{"compound": "Nb5N6", "space_group": "P63/mcm", "system": "under uniaxial strain of +1.2% in the [11-20] direction", "measured": "unstrained Nb5N6 (P63/mcm): volume = 11.02 Å³/atom (diffraction)", "method": "PET-OMAD-S (machine-learned potential)", "atomic volume [A^3/atom]": 11.0}
{"compound": "Hf3ZrO8", "space_group": "P-42m", "system": "+1% biaxial strain in the (001) plane", "method": "PET-MAD-S 1.6 (machine-learned potential)", "atomic volume [A^3/atom]": 11.3}
{"compound": "W3TlO9", "space_group": "P6mm", "system": "-3.6% equibiaxial strain in (10-10)", "method": "PET-OMat-S (machine-learned potential)", "atomic volume [A^3/atom]": 13.8}
{"compound": "barium iodide", "space_group": "Fm-3m", "measured": "BaI2 (Pnma): volume = 42.18 Å³/atom (diffraction)", "method": "TPSS", "atomic volume [A^3/atom]": 48.2}
{"compound": "KLaZr2O6", "space_group": "Amm2", "method": "GGA-PBEsol", "atomic volume [A^3/atom]": 14.0}
{"compound": "Fe4PtPdNi2", "space_group": "Pmm2", "system": "-4.5% equibiaxial strain in (100)", "method": "EAM (force field)", "atomic volume [A^3/atom]": 11.7}
{"compound": "Ba3ZrTi2O9", "space_group": "Pmm2", "system": "under uniaxial strain of -1% in the [001] direction", "method": "GGA-PBEsol", "atomic volume [A^3/atom]": 13.3}
{"compound": "Ru3RhN", "space_group": "Pm-3m", "method": "PET-OMat-S (machine-learned potential)", "atomic volume [A^3/atom]": 12.7}
{"compound": "ordered Cd0.4Zn0.6S0.6Se0.4", "space_group": "R3m", "system": "-1.6% equibiaxial strain in (0001)", "method": "Stillinger-Weber (force field)", "atomic volume [A^3/atom]": 22.5}
{"compound": "V3S2", "space_group": "R32", "method": "GGA-PBE", "atomic volume [A^3/atom]": 14.4}
{"compound": "Si5Ge3Sn2", "space_group": "R3m", "system": "+0.75% biaxial strain in the (0001) plane", "method": "MACE-MPA-0 (machine-learned potential)", "atomic volume [A^3/atom]": 24.1}
{"compound": "molybdenum phosphide", "space_group": "P-6m2", "measured": "volume = 14.35 Å³/atom (diffraction)", "method": "PW91", "atomic volume [A^3/atom]": 14.6}